Calculated properties

Crystal, Symmetry, Case, measured, Method, Remark, max. atomic spin moment m_s [Bohr magnetons]
Lu2Si2O7, C2/m, "Hf substituting for Lu, 1 in 6", -, r2SCAN+D3(BJ), "doubtful: differences from other cells or methods may come from unequal k-meshes, smearings or other settings", 0.338
VAlO3, No. 11, -, -, r2SCAN+D3(BJ), not the ground state, 1.682
Cr2Si2O7, C2/m, -, -, LDA, not the ground state, 2.820
Nb3NiSe6, P6322, -, -, HSE, not the ground state, 1.419
MnGa2S3Te, No. 1, -, -, LDA, -, 4.300
Pr2S2Te, No. 139, -, -, r²SCAN, -, 1.891
Zr6CrN7, No. 166, -, -, HSE12s, -, 2.636
MgCoF4, No. 65, "O replacing F (OF) (next to 1 Co and 2 Mg), biaxial ε_∥ = +1% on (001) ≡ {001}_tet, 12.5% O", -, HSE, doubtful: the result may have an error that comes from the set-up or the analysis, 2.871
(11-20)-oriented Mn2SnF6 surface, No. 162, film 8.3 angstroms in thickness, -, HSE, -, 4.427
LiVO2, No. 141, -, -, HSEsol, -, 1.599
CsCrTe2, C2/m, -, -, HSE, -, 3.439
Li2ReBr6, No. 162, -, -, r2SCAN+rVV10, not the ground state, 2.198
inverse spinel NiMn2O4, No. 74, -, -, MS1, -, 4.274
Tl4Cr2F2I3Cl3, No. 5, -, -, HISS, -, 3.360
VMoO5, P4/n, -, "ordered moment 0.41 μB (for V, 2 K, neutron powder diffraction)", optB88-vdW, -, 0.856
MnN, No. 139, "B replacing N (BN), 1 out of 16", -, sX-LDA, -, 4.178